DFT results

When cubic AlMoRu₂ (Fm3̄m) is calculated with PBEsol (remark: without LO-TO splitting), the highest optical phonon frequency at Γ is 319 cm^-1. When Hg2Zn2TeSe3 (Fmm2) is calculated with Stillinger-Weber (force field), the mean atomic volume is 26.7 Å³/atom. We ran PET-OMAD-S (machine-learned potential) on trigonal C₂MoTi (P3m1) and found that its mean atomic volume is 11.7 Å³/atom. We ran MACE-MPA-0+D3(BJ) (machine-learned potential) on orthorhombic H₂LiN (Pccn) and found that its mean atomic volume is 7.4 Å³/atom. In the lab, H2LiN (I-4) shows a volume of 8.15 Å³/atom (diffraction). When orthorhombic N₂VW (Pmm2) is calculated with PBE, the mean atomic volume is 9.5 Å³/atom. When YCo6Ge6 (P6/mmm) is calculated with PET-OMat-S (machine-learned potential), the bulk modulus B_0 is 157 GPa. We ran HSEsol on α-PbO2-type O₂Sn (Pbcn) and found that its theoretical smallest direct gap is 2.944 eV. In the lab, O2Sn (Pbcn) shows a band gap of 3.74 eV (film, optical transmission). We ran CHGNet 0.3.0 (machine-learned potential) on cubic Cd₄SSe₃ (P4̄3m) (-0.5% equibiaxial strain in (001)) and found that its mean atomic volume is 29.0 Å³/atom. We ran PBE on B2 AlCo and found that its mean atomic volume is 11.6 Å³/atom. We ran PET-OMAD-S (machine-learned potential) on tetragonal MoO₆Re (P4mm) and found that its mean atomic volume is 13.4 Å³/atom. When orthorhombic O₄Te₃ (Pmmm) (pressurized to 6 GPa) is calculated with MACE-MPA-0+D3(BJ) (machine-learned potential), the mean atomic volume is 19.6 Å³/atom. We ran PBE+D3(BJ) on rhombohedral In₂S₃ (R3̄m) (+0.75% equibiaxial strain in (0001)) and found that its unit-cell edge length a is 3.838 Å, its lattice parameter c is 26.19 Å, its ρ is 4.858 g/cm3, its average distance from each atom to its closest neighbor is 2.590 Å, its shortest In–X distance (X in the first shell) is 2.529 Å and its maximum first-shell In–neighbour separation r_max is 2.836 Å. In the lab, unstrained In2S3 (β, I41/amd) shows a density of 4.63 g/cm³ (300 K).